DFT results

When zinc-blende CuCl is calculated with HSE06+D3, the optical dielectric constant is 3.78. In the lab, it shows an electronic permittivity of 3.61. We ran BLYP on GdFe3(BO3)4 (R32) and found that its isotropic shear modulus is 50.0 GPa, its orientation-averaged Young's modulus is 135 GPa, its orientation-averaged Poisson's ratio is 0.347, its elastic stiffness c11 is 272 GPa, its elastic stiffness c12 is 154 GPa and its elastic stiffness c13 is 85.0 GPa. When infinite-layer LaNiO2 is calculated with r²SCAN0, the formation energy per atom is -2.7 eV/atom. We ran DFT-r2SCAN on europium iron garnet (Eu3Fe5O12) and found that its cohesive energy per atom is 5.50 eV/atom. We ran CAM-B3LYP on α-Cd3P2 (on the r2SCAN structure) and found that its computed bandgap energy is 2.9 eV. Measurements on Cd3P2 (P42/nmc) find a band gap of 0.55 eV (tetragonal, low (cryogenic) temperature). When CaZn2N2 (P-3m1) is calculated with SCAN, the a-axis lattice constant is 3.435 Å and the length of lattice vector c is 5.958 Å. When it is measured, a = 3.464, c = 6.01 Å (powder X-ray diffraction). We ran PBE0 on blythite (Mn5Si3O12) and found that its spin magnetic moment of Mn is 4.39 μB. We ran optB88-vdW on alpha-SnS and found that its sound velocity, longitudinal is 3.37 km s⁻¹, its S-wave velocity VS is 1.97 km s⁻¹ and its characteristic Debye temperature Θ is 217 K. In experiments on it, the longitudinal speed of sound is 3715 m/s (ultrasonic pulse echo), the transverse speed of sound is 1701 m/s (ultrasonic pulse echo) and the Debye temperature is 270 K (orthorhombic, 80 K).